Calculated properties

[HSE06] Cs4K3RbCd8Sb4As4 in P1: formation energy = -0.47 eV/atom
[r²SCAN] Ba₃Nb₂TiO₉ in P3̄m1: lattice constant a = 5.750 Å, lattice constant c = 7.047 Å
[HSE12s] CoCrO₄ (cobalt chromate) in Cmcm, (110) slab, 4.5 Å thin film (remark: doubtful: this k-mesh is coarse for a metal): ionization energy = 9.09 eV
[PBEsol+DMFT] RuSe2 in C2/m: computed band gap = 0.44 eV; vs experimental value: RuSe2 (Pa-3): band gap = 0.76 eV (single crystal, optical absorption)
[PET-OMat-S (machine-learned potential)] La₈Ga₂Si in P1̄, neutral interstitial Ga, 33-atom simulation cell, with respect to the elemental phases: formation energy = -0.94 eV
[r2SCAN+rVV10] GeBi₄Te₇ in P3̄m1: computed widest gap near the Fermi level = 0.782 eV, computed gap between filled and empty levels = 0.782 eV; vs experimental value: band gap = 0.21 eV (powder, temperature dependence of resistivity in the intrinsic region)
[PET-OMat-S (machine-learned potential)] Ta₂CoRu₃ in R3̄m: shear modulus (Hill average) = 88.05 GPa, Young's modulus (Hill average) = 236.9 GPa, highest zone-centre vibration of the computed cell = 319.9 cm⁻¹, Poisson's ratio (Hill average) = 0.345, longitudinal speed of sound in a polycrystal = 5.257 km/s, transverse speed of sound in a polycrystal = 2.557 km/s
[PET-OMAD-S (machine-learned potential)] RuRh₂ (001) in I4/mmm, 22.7 Å thin film: surface energy = 2.37 J/m2